DFT results

crystal	symmetry	system	method	remark	result	experiment
In2Pt	#225	-	TPSS	-	electronic density of states near the Fermi level (within about 0.4 eV) 0.414 states/eV per atom	-
V6SiC3	P21/m	neutral V vacancy (site 3 of 6), 40-atom cell	r²SCAN	-	electronic density of states near the Fermi level (within about 0.4 eV) 0.585 states/eV per atom	-
CoTa2	#140	In_Ta, 1-in-16 replacement	r²SCAN	-	electronic density of states near the Fermi level (within about 0.4 eV) 0.889 states/eV per atom	-
CaAu2GaGe	P4/nmm	-	r2SCAN+SOC	-	electronic density of states near the Fermi level (within about 0.4 eV) 0.389 states/eV per atom	-
Sc2Fe3Ir	R-3m	neutral Fe vacancy, 24-atom cell	GGA-PBEsol	-	electronic density of states near the Fermi level (within about 0.4 eV) 0.951 states/eV per atom; spin polarization near the Fermi level -14.10 %; total spin moment per cell 16.29 Bohr magnetons; largest local spin magnetic moment μ_spin 1.840 Bohr magnetons	-
Au2Zn3	#164	Pd_Au, 1-in-18 replacement	r2SCAN+rVV10	-	electronic density of states near the Fermi level (within about 0.4 eV) 0.326 states/eV per atom	-
O4TaTi	#14	V_O (q = 0) (next to 1 Ta and 2 Ti), simulation box of 36 atoms	GGA-PBEsol	-	electronic density of states near the Fermi level (within about 0.4 eV) 0.432 states/eV per atom; spin polarization near the Fermi level 17.49 %; total spin moment per cell 1.614 Bohr magnetons; largest local spin magnetic moment μ_spin 0.399 Bohr magnetons	-
MgAuSb	I-4m2	Sn substituting for Sb, under -2% of biaxial strain in the (001) plane, 25% Sn	GGA-PBEsol	-	electronic density of states near the Fermi level (within about 0.4 eV) 0.190 states/eV per atom	-
LaGa3	C2/m	Al substituting for Ga (site 3 of 3), 1 in 24	GGA-PBEsol	-	electronic density of states near the Fermi level (within about 0.4 eV) 0.286 states/eV per atom	-
Al2AuZr	#123	Zn_Al, 1-in-16 replacement	r2SCAN+SOC	-	electronic density of states near the Fermi level (within about 0.4 eV) 0.376 states/eV per atom	-
LaNiSb2	#129	-	r²SCAN	-	electronic density of states near the Fermi level (within about 0.4 eV) 0.597 states/eV per atom	-
Cu4O3	#141	Cl_O (site 1 of 2), 1-in-12 replacement	r2SCAN+D3(BJ)-ATM	-	electronic density of states near the Fermi level (within about 0.4 eV) 0.259 states/eV per atom; spin polarization near the Fermi level -37.59 %; total spin moment per cell 6.872 Bohr magnetons; largest local spin magnetic moment μ_spin 0.612 Bohr magnetons	-
CaMg11Pd	#12	Cd_Mg (next to 10 Mg), 4.55% Cd substitution	SOGGA	-	electronic density of states near the Fermi level (within about 0.4 eV) 0.475 states/eV per atom	-
C6NbTa3V2	#156	Vac_C (q = 0) (site 6 of 6), simulation box of 48 atoms	HSE12	-	electronic density of states near the Fermi level (within about 0.4 eV) 0.266 states/eV per atom	-
CCr2Ga MAX phase	-	W_Cr, 1-in-16 replacement	HSE	-	electronic density of states near the Fermi level (within about 0.4 eV) 0.355 states/eV per atom	-
ScNbCo4	F-43m	neutral Nb-on-Sc antisite, 24-atom cell	vdW-DF-cx	-	electronic density of states near the Fermi level (within about 0.4 eV) 1.407 states/eV per atom; spin polarization near the Fermi level -1.76 %; total spin moment per cell 0.761 Bohr magnetons; largest local spin magnetic moment μ_spin 0.073 Bohr magnetons	-
Ru2Si	#62	Pd_Ru (site 2 of 2), 1-in-16 replacement	HSE	-	electronic density of states near the Fermi level (within about 0.4 eV) 0.468 states/eV per atom	-
Y5InAl4	P4/mmm	neutral Y vacancy (site 1 of 3), 40-atom cell	GGA-PBEsol	-	electronic density of states near the Fermi level (within about 0.4 eV) 0.554 states/eV per atom	-
Ti3VAl2C2	P-3m1	P substituting for C (site 3 of 3), 8.33% P	LDA	-	electronic density of states near the Fermi level (within about 0.4 eV) 0.495 states/eV per atom	-
cubic perovskite BaNbO3	Pm-3m	Sb substituting for Nb, 1 in 8	v2-sregTM	doubtful: the k-mesh, or the interpolation on it, may be too coarse	electronic density of states near the Fermi level (within about 0.4 eV) 0.318 states/eV per atom	-
La2Ni3IrSn4	P-4m2	neutral Sn vacancy (site 1 of 3), 30-atom cell	BEEF-vdW	-	electronic density of states near the Fermi level (within about 0.4 eV) 0.761 states/eV per atom	-
LiMn2Se6Zr	#164	-	MS0	-	electronic density of states near the Fermi level (within about 0.4 eV) 0.287 states/eV per atom; spin polarization near the Fermi level 90.52 %; largest local spin magnetic moment μ_spin 3.699 Bohr magnetons	-
HfAu6In	C2/m	neutral Au vacancy (next to 8 Au, 1 Hf and 3 In), 32-atom cell	EV93	-	electronic density of states near the Fermi level (within about 0.4 eV) 0.274 states/eV per atom	-
Ca2Ga4SnZn3	#115	V_Zn (q = 0) (8-fold site), simulation box of 30 atoms	r2SCAN+SOC	-	electronic density of states near the Fermi level (within about 0.4 eV) 0.251 states/eV per atom	-
TiPt3Se8	P-3m1	neutral F interstitial, 36-atom cell	HSE06+D3(BJ)	-	electronic density of states near the Fermi level (within about 0.4 eV) 0.122 states/eV per atom	-
famatinite Cu3SbS4	I-42m	-	r²SCAN	-	electronic density of states near the Fermi level (within about 0.4 eV) 0.242 states/eV per atom	-
Sn3Ti5	#193	-	vdW-DF3-opt1	-	electronic density of states near the Fermi level (within about 0.4 eV) 0.964 states/eV per atom	-
C38-type AlGeMn	-	-	GGA-PBEsol	-	electronic density of states near the Fermi level (within about 0.4 eV) 0.557 states/eV per atom; spin polarization near the Fermi level -38.93 %; largest local spin magnetic moment μ_spin 1.819 Bohr magnetons	ordered moment 1.4 μB (powder, for Mn, neutron diffraction)
MgCu5O8	I-4m2	Au substituting for Cu (4-fold site), 1 in 10	r²SCAN	not the ground state; doubtful: the cells may be in different spin or electronic states, so their differences needn't come from the stated change	electronic density of states near the Fermi level (within about 0.4 eV) 0.338 states/eV per atom; spin polarization near the Fermi level 47.68 %; total spin moment per cell 13.9 Bohr magnetons	-
AuSn3Sr3	#2	-	GGA-PBEsol	-	electronic density of states near the Fermi level (within about 0.4 eV) 0.339 states/eV per atom	-
Au3Ge4La2Mn	#115	Ge_Au (q = 0) (4-fold site), simulation box of 30 atoms	GGA-PBEsol	-	electronic density of states near the Fermi level (within about 0.4 eV) 0.509 states/eV per atom; spin polarization near the Fermi level -29.80 %; total spin moment per cell 10.24 Bohr magnetons; largest local spin magnetic moment μ_spin 3.393 Bohr magnetons	-
Ir5MgSc6	#12	Pt_Ir (site 1 of 3), 1-in-10 replacement	BEEF-vdW	-	electronic density of states near the Fermi level (within about 0.4 eV) 0.416 states/eV per atom	-